When ordered Mg0.75Zn0.25O in C2/m is calculated with LDA, the V/N is 9.2 Å3/atom. We ran MACE-MPA-0 (machine-learned potential) on CsNbO3 in R3m (on the lattice of TlNbO3) (remark: without LO-TO splitting) and found that its maximum zone-center phonon frequency (no LO-TO splitting) is 581 cm-1. We ran PET-OMat-S (machine-learned potential) on ScGaAlN3 in Imm2 (-1.5% uniaxial strain along [010]) and found that its mean κ_lat (T = 300 K) is 6.380 W m⁻¹ K⁻¹ and its directionally averaged lattice thermal conductivity at 300 K without isotope scattering is 6.391 W m⁻¹ K⁻¹. When CoMn in Pm-3m is calculated with SCAN+rVV10, the magnetic moment is 2.06 μB/atom. We ran SevenNet-l3i5+D3(BJ) (machine-learned potential) on LiAgCl2 in I-42d and found that its heat of formation is -1.20 eV per atom. We ran OFR2 on GeC in R-3m (+1.5% biaxial strain in the (10-10) plane) and found that its strain energy per atom is 6.106 meV atom⁻¹ and its average in-plane stress (σxx + σyy)/2 (tensile > 0) is 5.754 GPa. When orthorhombic Sb2Se3 in Pnma (-2% biaxial strain in the (100) plane) is calculated with rVV10 (remark: without LO-TO splitting), the maximum zone-center phonon frequency (no LO-TO splitting) is 206 cm-1. Experiment gives Sb2Se3 (Pnma) a highest zone-centre phonon of 213 cm⁻¹ (at 300 K, by Raman spectroscopy, on a single crystal). When NaLiSeO4 in F-43m is calculated with r²SCAN (remark: doubtful), the reciprocal of the direction-averaged inverse hole effective mass is 2.294 m_0. When Co5Pd in P-3m1 (at 5 GPa) is calculated with LDA, the magnetic moment is 1.40 μB/atom. When BaCaBi2O4I2 in Amm2 is calculated with r²SCAN, the a is 5.772 angstrom, the b lattice parameter is 5.886 angstrom, the c lattice constant is 13.92 angstrom, the density ρ is 6.412 g/cm3, the mean distance to the closest neighbouring atom is 2.543 angstrom and the distance from bismuth to the closest atom in its first coordination shell is 2.205 angstrom. We ran HSE06 on HfRu2Cd in P4/mmm and found that its D(E) averaged from about 0.2 eV below to about 0.2 eV above EF is 0.425 states/eV per atom, its spin polarisation in the vicinity of the Fermi level is -17.31 % and its largest on-site spin moment is 0.621 μB. We ran DD-r²SCANH on SnS2 in R-3m and found that its calculated bandgap energy is 2.30 eV. In the lab, SnS2 (berndtite, P-3m1) shows a band gap of 2.1 eV. When Ag2CO3 in P21/m (at 5 GPa) is calculated with HSE06 (remark: without LO-TO splitting), the maximum zone-center phonon frequency (no LO-TO splitting) is 1594 cm-1. When SrGaAlS4 in P4/nbm (on the lattice of SrGaAlSe4) is calculated with PBEsol+D3, the calculated direct gap Eg,dir is 2.426 eV. When BaIrPdO6 in P312 (-1.6% biaxial strain in the (0001) plane) is calculated with r²SCAN, the largest on-site spin moment is 1.218 μB, the strain energy per atom is 4.859 meV atom⁻¹ and the average in-plane stress (σxx + σyy)/2 (tensile > 0) is -3.251 GPa. When K5NCl2 in R-3m is calculated with r²SCAN, the D(E) averaged from about 0.2 eV below to about 0.2 eV above EF is 0.452 states/eV per atom. We ran GGA-PBEsol on Rh3CuGa2 in P-3m1 and found that its D(E) averaged from about 0.2 eV below to about 0.2 eV above EF is 0.509 states/eV per atom, its Voigt–Reuss–Hill shear modulus is 86.96 GPa, its VRH Young's modulus is 230.3 GPa, its elastic stiffness c11 is 354.3 GPa, its elastic stiffness c12 is 167.0 GPa and its elastic stiffness c13 is 138.6 GPa. We ran AM05 on TiPtCuAl in F-43m and found that its D(E) averaged from about 0.2 eV below to about 0.2 eV above EF is 0.389 states/eV per atom and its average electron speed at the Fermi level is 2.562 10⁵ m/s. We ran LDA on ordered Mg0.5Zn0.5Te in I-42d (+1% biaxial strain in the (110) plane) and found that its V/N is 29.7 Å3/atom. When MgCdZnTe3 in R3m is calculated with HSEsol, the minimum optical phonon frequency ω_min at the Γ point (imaginary modes negative) is 30.21 cm-1. When BiSeBr in P2_1/m is calculated with LDA, the highest Γ-point phonon frequency of the simulation cell is 183.6 cm-1. We ran GGA-PBEsol on ZrHfRu in I4mm and found that its minimum optical phonon frequency ω_min at the Γ point (imaginary modes negative) is 130.9 cm-1, its phonon-limited basal-plane resistivity at 300 K is 19.20 μΩ·cm, its phonon resistivity ρph parallel to c at T = 300 K is 51.19 μΩ·cm, its electron-phonon coupling parameter is 0.474 and its electronic MFP λe (T = 300 K) is 4.592 nm. When TaWMoRh in P4mm is calculated with optB88-vdW, the D(E) averaged from about 0.2 eV below to about 0.2 eV above EF is 0.953 states/eV per atom and the average electron speed at the Fermi level is 3.341 10⁵ m/s. When 3C-SiC (+1% biaxial strain in the (111) plane) is calculated with r²SCAN, the strain energy per atom is 3.835 meV atom⁻¹ and the average in-plane stress (σxx + σyy)/2 (tensile > 0) is 5.938 GPa.